Calculated properties

## monoclinic In2Sb2S3Te3 (No. 10)
r2SCAN+D3(BJ) results
volume per atom: 27.4 A^3/atom

## cubic palladium dichloride (No. 205)
HISS results
volume per atom: 18.9 A^3/atom
lab value: PdCl2 (Pnnm): volume 23.33 Å³/atom (diffraction)

## Mg2PN3 (Cmc21), -1.2% uniaxial strain along [010]
DFT (r2SCAN) results
volume per atom: 10.7 A^3/atom
lab value: unstrained Mg2PN3 (Cmc21): volume 10.87 Å³/atom (diffraction)

## N-niobia, +3% biaxial strain in the (100) plane
DFT-PBEsol results
volume per atom: 14.5 A^3/atom
lab value: unstrained Nb2O5 (C2/c): volume 11.91 Å³/atom (diffraction)